Computed values

Y2CdS4 thiospinel, (001) biaxial strain, ε = -1.5% | DFT (LDA) | average electron effective mass: 0.20 m₀
CsHgBr3 [Pm-3m], -1% [111] uniaxial strain | hybrid DFT (HSE06) | theoretical bandgap energy: 0.00 eV; vs expt.: unstrained CsHgBr3 (trigonal noncentrosymmetric, P32): band gap 3.0 eV (powder, UV-vis diffuse reflectance)
GeBiInSe4 [I-4m2] | DFT-PBE | density ρ: 6.303 g/cm^3 | mean nearest-neighbour (NN) spacing: 2.833 Å | a-axis lattice constant: 5.788 Å | c lattice constant: 11.20 Å | mean distance d_avg of the 6 nearest atoms from the In site: 2.854 Å
Li3In2 [R-3m] | DFT (r2SCAN) | electronic density of states near the Fermi level (within about 0.2 eV): 0.199 states/eV per atom